Computed values

We ran rev-vdW-DF2 on ScPt2Ag [I4/mmm, No. 139] and found that its mean density of states in a window of roughly ±0.2 eV centred on E_F is 0.356 states/eV per atom and its avg. Fermi velocity v_F is 6.109 10⁵ m/s.
When Hf3S2Se2Te2 [P3m1, No. 156] (-2.25% biaxial strain in (0001), no Poisson relaxation) is calculated with HSE06+D3(BJ), the mean density of states in a window of roughly ±0.2 eV centred on E_F is 0.172 states/eV per atom, the energy difference ΔE with respect to the unstrained lattice is 10.98 meV/atom and the mean in-plane stress σ_∥ (positive = tensile) is -3.173 GPa.
We ran r2SCAN on CaYSn2 [Amm2, No. 38] and found that its mean density of states in a window of roughly ±0.2 eV centred on E_F is 0.601 states/eV per atom, its avg. Fermi velocity v_F is 4.029 10⁵ m/s, its isotropically averaged Drude plasma energy is 3.282 eV and its product of resistivity and electron mean free path, averaged over directions is 21.14 10⁻¹⁶ Ω m².
We ran optB88-vdW on ZrSn2Se4Te2 [P3m1] and found that its mean density of states in a window of roughly ±0.2 eV centred on E_F is 0.208 states/eV per atom.
When CaAg2In [Fm-3m, No. 225] (with the lattice vectors of YAg2In) is calculated with LDA, the mean density of states in a window of roughly ±0.2 eV centred on E_F is 0.424 states/eV per atom.
When CuAl2-type Fe2B (under 16 GPa) is calculated with v2-sregTM, the mean density of states in a window of roughly ±0.2 eV centred on E_F is 0.627 states/eV per atom, the spin polarisation near the Fermi level is -14.74 % and the max. atomic spin moment m_s is 1.986 Bohr magnetons. As measured, Fe2B (tetragonal CuAl2-type, I4/mcm) at ambient pressure has an ordered moment of 1.9 μB (for Fe).
When Mn [R-3m, No. 166] (+2% biaxial strain in (0001), no Poisson relaxation) is calculated with PBEsol, the mean density of states in a window of roughly ±0.2 eV centred on E_F is 1.472 states/eV per atom, the avg. Fermi velocity v_F is 2.765 10⁵ m/s, the energy difference ΔE with respect to the unstrained lattice is 18.16 meV/atom and the mean in-plane stress σ_∥ (positive = tensile) is 13.31 GPa.
We ran r2SCAN+rVV10 on PtPd2 [Cmcm] (on the lattice of PtNi2) and found that its mean density of states in a window of roughly ±0.2 eV centred on E_F is 1.353 states/eV per atom.
When ZnBiP [I212121] is calculated with HSE06, the mean density of states in a window of roughly ±0.2 eV centred on E_F is 0.015 states/eV per atom, the Voigt–Reuss–Hill shear modulus is 29.08 GPa, the isotropic Young's modulus in the Voigt–Reuss–Hill (VRH) scheme is 71.06 GPa, the ν_H is 0.222, the polycrystalline P-wave velocity is 3.386 km/s and the transverse acoustic velocity v_T in polycrystalline form is 2.025 km/s.
We ran BEEF-vdW on MgIr2ZnGa2 [P-3m1, No. 164] and found that its mean density of states in a window of roughly ±0.2 eV centred on E_F is 0.375 states/eV per atom.
When Sc2Zn2Sn [Cmmm] is calculated with r2SCAN, the mean density of states in a window of roughly ±0.2 eV centred on E_F is 0.801 states/eV per atom, the isotropically averaged Drude plasma energy is 4.203 eV and the product of resistivity and electron mean free path, averaged over directions is 12.67 10⁻¹⁶ Ω m².
We ran r2SCAN+rVV10 on ZrNb2Te6 [P-31m, No. 162] (with the lattice vectors of ZrTi2Te6) and found that its mean density of states in a window of roughly ±0.2 eV centred on E_F is 0.670 states/eV per atom.
When TiW3CN3 [Pmm2, No. 25] is calculated with r2SCAN-L, the mean density of states in a window of roughly ±0.2 eV centred on E_F is 0.294 states/eV per atom.
When orthorhombic SrCuO2 (shear strain of +2.4% between the [010] and [001] directions) is calculated with SG4, the mean density of states in a window of roughly ±0.2 eV centred on E_F is 0.172 states/eV per atom, the energy difference ΔE with respect to the unstrained lattice is 1.841 meV/atom and the shearing stress (τ) is 1.736 GPa.
When Ag8Al [I4/mmm, No. 139] is calculated with r2SCAN-L, the mean density of states in a window of roughly ±0.2 eV centred on E_F is 0.277 states/eV per atom.
We ran PBEsol on VTa2N3 [R32, No. 155] (with the lattice vectors of VW2N3) and found that its mean density of states in a window of roughly ±0.2 eV centred on E_F is 0.058 states/eV per atom.
We ran PBEsol on Ca2N2S [C2/c] (-0.8% uniaxial strain along [010]) and found that its mean density of states in a window of roughly ±0.2 eV centred on E_F is 0.491 states/eV per atom, its energy difference ΔE with respect to the unstrained lattice is 0.231 meV/atom and its axial stress under uniaxial loading (tensile positive) is -0.570 GPa.
When LaPtGe3 [I4mm, No. 107] is calculated with WC, the mean density of states in a window of roughly ±0.2 eV centred on E_F is 0.282 states/eV per atom.
When SrAu2GaSn [Imm2, No. 44] is calculated with r2SCAN, the mean density of states in a window of roughly ±0.2 eV centred on E_F is 0.444 states/eV per atom, the Voigt–Reuss–Hill shear modulus is 17.85 GPa, the isotropic Young's modulus in the Voigt–Reuss–Hill (VRH) scheme is 48.99 GPa, the ν_H is 0.372, the polycrystalline P-wave velocity is 3.018 km/s and the transverse acoustic velocity v_T in polycrystalline form is 1.363 km/s.
We ran LDA on Zr2PdAuCu2In2 [P-4m2] and found that its mean density of states in a window of roughly ±0.2 eV centred on E_F is 0.227 states/eV per atom.
When TaB3 [C2/m, No. 12] is calculated with HSE06, the mean density of states in a window of roughly ±0.2 eV centred on E_F is 0.133 states/eV per atom.
When Ag2ZnPbTe4 [I-42m] (at 3 GPa) is calculated with HSE06, the mean density of states in a window of roughly ±0.2 eV centred on E_F is 0.075 states/eV per atom.
When rock-salt GaP [Fm-3m] is calculated with LDA, the mean density of states in a window of roughly ±0.2 eV centred on E_F is 0.529 states/eV per atom and the avg. Fermi velocity v_F is 8.418 10⁵ m/s.
When MgCuInSn [P3m1, No. 156] is calculated with LDA, the mean density of states in a window of roughly ±0.2 eV centred on E_F is 0.282 states/eV per atom.